First-principles data

Within r2SCAN+D3(BJ), a Bi(Sb) center (site 2 of 3) in ScSb3Se3Te3 (space group Cm) (1 of 9 replaced) is found to have a cell parameter a of 7.127 Å, a lattice constant b of 4.116 Å, a lattice constant c of 20.13 Å, an average bond length at the dopant site (6 nearest neighbors) of 3.032 Å and a relative change in volume per atom of 0.637 %.
Within DFT (r2SCAN), an I(Br) center (site 2 of 2) in CaH2PbO2Br2 (space group Cm) (1 of 8 replaced) is found to have a cell parameter a of 11.63 Å, a lattice constant b of 3.962 Å, a lattice constant c of 7.392 Å, an average bond length at the dopant site (2 nearest neighbors) of 2.813 Å and a relative change in volume per atom of 1.962 %.
Within DFT (PBEsol), Mn3FePt2Ni6 (space group Pmm2) is found to have a cell parameter a of 3.568 Å, a lattice constant b of 5.127 Å and a lattice constant c of 7.755 Å.
Pt substituting for Ag in chalcopyrite AgAlS2 (space group I-42d) (1 in 8) was studied in DFT (r2SCAN), where its cell parameter a equals 5.725 Å, its lattice constant c equals 10.24 Å, its average bond length at the dopant site (4 nearest neighbors) equals 2.437 Å and its relative change in volume per atom equals -1.226 %.
Within hybrid DFT (HSE06), ordered In0.25Ga0.375Al0.375Sb (space group P1) is found to have a cell parameter a of 4.406 Å, a lattice constant b of 7.638 Å and a lattice constant c of 15.17 Å.
A Mg(In) center in ordered CaZn2In0.5Ga1.5 (space group P-4m2) (1 of 4 replaced) was studied in DFT (r2SCAN), where its cell parameter a equals 4.193 Å, its lattice constant c equals 11.14 Å, its average bond length at the dopant site (8 nearest neighbors) equals 2.782 Å and its relative change in volume per atom equals -0.170 %.
A Cl(Se) center (site 2 of 4) in ordered In0.5Ga0.5Se (space group P-6m2) (1 of 24 replaced) was studied in r2SCAN+D3(BJ), where its cell parameter a equals 3.901 Å, its lattice constant c equals 32.88 Å, its average bond length at the dopant site (3 nearest neighbors) equals 2.591 Å and its relative change in volume per atom equals 0.496 %.
Within DFT (r2SCAN), a Pb(Ga) center in In3Ga2AlSb6 (space group P2) (1 of 4 replaced) is found to have a cell parameter a of 6.425 Å, a lattice constant b of 6.427 Å, a lattice constant c of 10.13 Å, an average bond length at the dopant site (4 nearest neighbors) of 2.970 Å and a relative change in volume per atom of 3.451 %.
Cl substituting for Se (site 7 of 8) in HfZr2TiSe8 (space group P3m1) (1 in 32) was studied in r2SCAN+D3(BJ), where its cell parameter a equals 3.712 Å, its lattice constant c equals 24.54 Å, its average bond length at the dopant site (3 nearest neighbors) equals 2.666 Å and its relative change in volume per atom equals -0.605 %.
An Ag(Hg) center (site 2 of 4) in Cd3Hg4Te7 (space group Cm) (1 of 8 replaced) was studied in DFT (r2SCAN), where its cell parameter a equals 33.17 Å, its lattice constant b equals 4.639 Å, its lattice constant c equals 6.495 Å, its average bond length at the dopant site (4 nearest neighbors) equals 2.763 Å and its relative change in volume per atom equals -1.089 %.
LiBH4 (space group Ama2) was studied in DFT (PBEsol), where its cell parameter a equals 6.181 Å, its lattice constant b equals 5.611 Å and its lattice constant c equals 5.565 Å.
When SmBi2O4Cl (P4/mmm) is measured, a = 3.887, c = 8.95 Å. SmBi2O4Cl (space group P4/mmm) was studied in DFT (PBEsol), where its cell parameter a equals 3.872 Å and its lattice constant c equals 8.909 Å.
Within DFT (r2SCAN), a Ga(Al) center (6-fold site) in brownmillerite Ca2Al2O5 (1 of 8 replaced) is found to have a cell parameter a of 14.35 Å, a lattice constant b of 5.444 Å, a lattice constant c of 5.254 Å, an average bond length at the dopant site (6 nearest neighbors) of 1.999 Å and a relative change in volume per atom of 1.090 %.
ordered Sn0.4Ge0.6Te (space group R3m) was studied in r2SCAN+rVV10, where its cell parameter a equals 4.283 Å and its lattice constant c equals 54.89 Å.
La3GaO (space group R-3m) was studied in DFT (r2SCAN), where its cell parameter a equals 7.081 Å and its lattice constant c equals 8.677 Å.
Within hybrid DFT (HSE06), BaAl2Se2Te2 (space group Cccm) is found to have a cell parameter a of 6.506 Å, a lattice constant b of 11.82 Å and a lattice constant c of 11.96 Å.